Calculated properties

According to GGA-PBE, H4MnO2Cl2 [C2/m] has a largest spin moment on one atom of 4.390 μB.
At the GGA-PBE level, the neutral Na vacancy in Na2CaOF2 [P4/mmm] (24-site supercell) shows a largest spin moment on one atom of 0.264 μB.
At the GGA-PBE level, MnZnO2 [P1] shows a largest spin moment on one atom of 3.775 μB.
At the GGA-PBE level, the neutral K vacancy in KPt2Se3 [R-3m] (24-site supercell) shows a largest spin moment on one atom of 0.057 μB.
According to GGA-PBEsol, In replacing Si in ordered Sn1.5Si1.5N4 [P-6] (substitution level 1/6) has a largest spin moment on one atom of 0.144 μB.
At the GGA-PBE level, AlSn7Te8 [I4/mmm] (far configuration) shows a largest spin moment on one atom of 0.000 μB.
At the r²SCAN level, TiGaCl6 [R3] shows a largest spin moment on one atom of 0.765 μB.
According to r2SCAN+rVV10, a neutral Cl-on-Pt antisite in Cs2PtCl3F3 [Fmm2] (36-atom cell) (remark: doubtful: the cell's symmetry or starting geometry may have kept it from a lower structure) has a largest spin moment on one atom of 0.349 μB.
According to WC, Li3FeF6 (lithium hexafluoroferrate) [P-31m] has a largest spin moment on one atom of 4.120 μB.
At the LDA+U level, a nanosheet of NiClI [R3m] (thickness of 2 layers) shows a largest spin moment on one atom of 1.479 μB.
According to r2SCAN+D4, the neutral Sb vacancy in AlSb (aluminum antimonide) (32-site supercell) has a largest spin moment on one atom of 0.053 μB.
According to GGA-PBE, CsRbNi2Cl6 [P-6m2] has a largest spin moment on one atom of 1.483 μB.
According to GGA-PBE, a neutral Ti-on-Ca antisite defect in cubic calcium titanate [Pm-3m] (40-site supercell) has a largest spin moment on one atom of 1.576 μB.
At the LDA level, a nanosheet of TiCrBr6 shows a largest spin moment on one atom of 3.383 μB.
At the GGA-PBE level, the (100) surface of Sr2HfRuO6 [I4/m] (11.4 Å film) (remark: doubtful: differences from other cells or methods may come from unequal k-meshes, smearings or other settings) shows a largest spin moment on one atom of 1.016 μB.
According to rev-vdW-DF2, MnBi2S4 [R-3m] has a largest spin moment on one atom of 4.267 μB.
According to GGA-PBEsol, MnAl2Te4 [Fmm2] has a largest spin moment on one atom of 4.099 μB.
At the HSE03 level, the O'3-sodium nickel oxide(100) surface (5.0 Å slab) shows a largest spin moment on one atom of 0.493 μB.
At the r2SCAN+rVV10 level, Cu2MnSnS4 (copper manganese tin sulfide) [Fmm2] shows a largest spin moment on one atom of 4.136 μB. Measurements on Cu2MnSnS4 (I-42m) find an ordered moment of 4.28 μB (single crystal, for Mn, 2 K, single-crystal neutron diffraction).
According to GGA-PBE, the neutral As vacancy in cubic boron arsenide [F-43m] (54-site supercell) has a largest spin moment on one atom of 0.091 μB.
According to LDA, the HfVO4(100) surface [Cmmm] (6.5 Å slab) has a largest spin moment on one atom of 1.002 μB.
At the LDA level, a sheet of MnSb2F12 [P-1] (2 layers) shows a largest spin moment on one atom of 4.829 μB.
According to PBE+U, O3-NaCrO2 [R-3m] (remark: not the ground state) has a largest spin moment on one atom of 3.015 μB.
At the GGA-PBEsol level, the neutral N vacancy (site 1 of 8) in ordered Ge0.5Si2.5N4 [Pm] (28-site supercell) shows a largest spin moment on one atom of 0.407 μB.